| Crystal | Space group | System | Functional | Cell volume per atom [Å³ per atom] | observed |
|---|---|---|---|---|---|
| Al<sub>4</sub>Ga<sub>2</sub>O<sub>9</sub> | C2/m, #12 | - | r²SCAN | 10 | - |
| AuI | P42/ncm | - | r2SCAN+rVV10 | 32 | volume = 32.48 Å³/atom (diffraction) |
| LiSrYS3 | C2/m | - | r²SCAN | 23 | - |
| PdGa | P213 | no spin | r²SCAN | 15 | PdGa (P213): volume = 14.68 Å³/atom (295 K, diffraction) |
| M'-O<sub>4</sub>TaY | P2/c, #13 | - | r²SCAN | 12 | volume = 12.22 Å³/atom (diffraction) |
| CO<sub>2</sub>Ti<sub>6</sub> | P-31m, #162 | - | r²SCAN | 12 | - |
| Sc<sub>4</sub>Se<sub>3</sub>Si | I4/mmm, #139 | - | r²SCAN | 20 | - |
| Ca<sub>3</sub>CuN<sub>2</sub>O | P4/mmm, #123 | - | vdW-DF-cx | 15 | - |
| SrPbTi2O6 | Amm2 | - | HSEsol | 12 | - |
| Pb<sub>2</sub>Se<sub>3</sub>Tl | P-3m1, #164 | - | r2SCAN+rVV10 | 28 | - |
| FNbO<sub>4</sub>Zr | P222<sub>1</sub>, #17 | - | r²SCAN | 13 | - |
| As<sub>3</sub>SbTe<sub>6</sub> | P2<sub>1</sub>/m, #11 | - | r2SCAN+D4 | 32 | - |
| Se<sub>2</sub>W | R3m, #160 | - | HSE06+D3 | 19 | Se2W (P63/mmc): volume = 20.26 Å³/atom (diffraction) |
| GaLiSe<sub>6</sub>Si<sub>2</sub> | Cc, #9 | - | HSEsol | 25 | - |
| Os<sub>2</sub>TaTm | P4/mmm, #123 | - | r²SCAN | 17 | - |
| MgB9N | R-3m | - | HSE | 8 | volume = 7.96 Å³/atom (293 K, diffraction) |